DFT results

rhombohedral elemental bismuth in R3̄m, under biaxial strain of -2% in the (101̄0) plane by HSE06 → theoretical band gap 0.00 eV; vs experiment: unstrained Bi (R-3m): smallest direct gap 0.01 eV (semimetal, gap at L point, approximate)
Sc9Al3N2 in P-3m1, +3% biaxial strain in the (0001) plane by PBEsol → density of states within about 0.4 eV of the Fermi level 0.792 states/eV per atom, energy relative to the unstrained cell 20.54 meV/atom, mean in-plane stress, positive in tension 5.803 GPa
tetragonal FeNi₉Zn₂ in P4/mmm by PET-OMat-S (machine-learned potential) → elastic constant C44 117.0 GPa, Poisson's ratio (Hill average) 0.304, longitudinal speed of sound in a polycrystal 5.665 km/s, transverse speed of sound in a polycrystal 3.008 km/s, elastic Debye temperature 447.1 K
monoclinic Ti₆AlGa₂N₃ in C2/c by HSE12s → theoretical band gap 0.00 eV
hexagonal V₂CSb in P6₃/mmc, keeping the Ti₂CSb lattice by HISS → theoretical band gap 0.00 eV
Cu3Au-type NiPt₃ by PBEsol (remark: doubtful) → net moment 0.31 μB/atom
TiNiCu2 in F-43m by PBEsol → lowest optical phonon at the zone centre (negative if imaginary) 152.3 cm⁻¹
orthorhombic RhAuCu₄ in Pmmm, +3% biaxial strain in (001), no Poisson relaxation by r2SCAN → density of states within about 0.2 eV of the Fermi level 0.722 states/eV per atom, mean in-plane stress, positive in tension 9.043 GPa
Cd4MgHgSe4Te2 in Pmm2, at 4.5 GPa by r²SCAN0+SOC → theoretical band gap 2.05 eV
hexagonal WTaS₄ in P6̄m2 by r²SCAN+D3(BJ) → volume 18.7 Å³/atom
tetragonal Fe₂PtMnNi₄ in P4/mmm by PBEsol → volume 11.5 Å³/atom
monoclinic Lu₂C₂N₄O in C2/c by r²SCAN0 → theoretical band gap 5.93 eV
monoclinic Ba₂SrIn₂As₄ in C2/m by HSE06 → shortest distance from In to its first shell of neighbours 2.594 Å, longest distance from In to its first shell of neighbours 2.839 Å
Ta2SnTe4 in Imm2 by PET-OMat-S (machine-learned potential) → bulk modulus 35 GPa
wurtzite zinc monosulfide in P6₃mc by rVV10 → energy of formation -0.91 eV/atom; vs experiment: ZnS (phase not stated): formation enthalpy -202.9 kJ/mol, or -1.051 eV/atom (298 K)
Cu3Au-type Mn₃Ge, under biaxial strain of +1.6% in the (111) plane by r2SCAN → lattice constant a 3.817 Å, density 7.093 g/cm³, mean distance to the nearest neighbour 2.679 Å, shortest distance from Ge to its first shell of neighbours 2.679 Å, longest distance from Ge to its first shell of neighbours 2.719 Å, strain normal to the (111) plane -0.666 %; vs experiment: unstrained Mn3Ge (Pm-3m): a = 3.802 Å (powder, X-ray Rietveld refinement)